Calculated properties

formula & space group & system & observed & method & remark & result \\
\hline
HfZr2SnS8 & I-4 & at 2 GPa & - & PET-MAD-S 1.6 (machine-learned potential) & - & mean atomic volume 21 Å³ per atom \\
W2In2PC & Amm2 & - & - & PBE+D3(BJ) & - & mean atomic volume 17 Å³ per atom \\
SnSi7 & R3 & - & - & PBEsol & - & ρ 3.394 g cm⁻³; mean nearest-neighbour distance 2.379 angstrom; cell parameter a 9.644 angstrom; c-axis lattice parameter 5.745 angstrom; ⟨dNN⟩ (Sn site, 4-fold coordination) 2.611 angstrom \\
Mg2C2O3Te3 & C2 & - & - & PBE & without LO-TO splitting & maximum zone-center phonon frequency (no LO-TO splitting) 1665 cm⁻¹ \\
SnWO5 & I4mm & - & - & vdW-DF-cx & - & calculated band-gap energy 1.7 eV \\
Ba6Ti5MnO18 & P3m1 & - & - & r2SCAN & - & total magnetic moment per atom 0.1 Bohr magnetons per atom \\
Ni3Zn2Al & P4/mmm & -1.2% uniaxial strain along [110] & - & PBE & - & mean atomic volume 12 Å³ per atom \\
TiMo2NbS8 & P3m1 & -3% uniaxial strain along [1-100] & - & optB88-vdW & - & mean atomic volume 19 Å³ per atom \\
Ga2S2Te & I4_1md & at 4 GPa & - & PBE+D3 & - & calculated minimum direct energy gap 1.997 eV \\
fluorite-type PtAl2 & Fm-3m & - & volume 17.20 Å³/atom (diffraction) & PW91 & - & mean atomic volume 18 Å³ per atom \\
HfNi2Si2 & I4/mmm & +2% biaxial strain in the (001) plane, other dimensions held & - & PBE & - & N(E) within ~0.2 eV of EF 0.513 states/eV per atom \\
Pt3Zn3AlGe & Amm2 & on the lattice of Pt3Zn3AlSn & - & PBE & - & N(E) within ~0.2 eV of EF 0.353 states/eV per atom \\
In5GaPAs5 & P3m1 & +1.5% biaxial strain in the (0001) plane, other dimensions held & - & PBEsol & - & calculated band-gap energy 0.0 eV \\
W2Mn3Si & P63/mmc & -3.6% uniaxial strain along [0001], other dimensions held & - & AM05 & - & N(E) within ~0.4 eV of EF 1.121 states/eV per atom; spin polarisation of the electronic states near the Fermi level 22.24 %; largest local magnetic moment (spin contribution) 1.050 μB \\
AgInSSe & Cc & on the lattice of AgGaSSe & - & PBEsol & - & mean nearest-neighbour distance 2.433 angstrom; ⟨dNN⟩ (In site, 4-fold coordination) 2.492 angstrom \\
HfZrO4 & P-4m2 & +1.2% biaxial strain in the (001) plane & Hf0.5Zr0.5O2 (alloy, mixed orthorhombic/tetragonal): static permittivity 36 (298 K, 10 nm ALD film, oxygen-rich (10 s ozone dose), 1 kHz, zero bias, small-signal capacitance) & PBEsol & - & εs 107 \\